At the SevenNet-l3i5 (machine-learned potential) level, Pb$_{2}$SrK$_{2}$Se$_{4}$ [C2/m, no. 12] shows a volume of 35.1 Å³/atom.

At the SevenNet-l3i5 (machine-learned potential) level, TiMg$_{2}$GeO$_{6}$ [C2/m, no. 12] shows a volume of 9.7 Å³/atom.

At the rMS-RPBEl level, BiCu$_{2}$LaO$_{2}$Se$_{2}$ [P4mm, no. 99] ((100)-plane biaxial strain: +1%) shows a volume of 18.1 Å³/atom.

According to PET-OMAD-S (machine-learned potential), ScHfRhZn [P4mm] has a volume of 17.3 Å³/atom.

At the r2SCAN+SOC level, KCs$_{4}$H$_{5}$ [R-3m, no. 166] shows a volume of 30.3 Å³/atom.

According to DFT-PBEsol, In5AlSb6 [R3] has a volume of 33.6 Å³/atom.

According to PET-OMat-S (machine-learned potential), GaSc$_{3}$N$_{4}$ [Pmmm, no. 47] has a volume of 11.2 Å³/atom.

At the r2SCAN-L level, NiIrZrMg [F-43m, no. 216] shows a volume of 15.9 Å³/atom.

According to GFN1-xTB (tight binding), B$_{4}$P$_{2}$AsSb [P-4m2, no. 115] (uniaxial [001] strain of -1.5%) has a volume of 13.2 Å³/atom.

At the rVV10 level, ZrWTe$_{4}$ [R3m, no. 160] shows a volume of 28.8 Å³/atom.

At the PET-OMat-S (machine-learned potential) level, LuSF [P4/nmm, no. 129] shows a volume of 15.3 Å³/atom. In the lab, LuSF (R-3m) shows a volume of 18.72 Å³/atom (diffraction).

At the SevenNet-0+D3(BJ) (machine-learned potential) level, titanium orthosilicate [Pnc2, no. 30] shows a volume of 9.0 Å³/atom.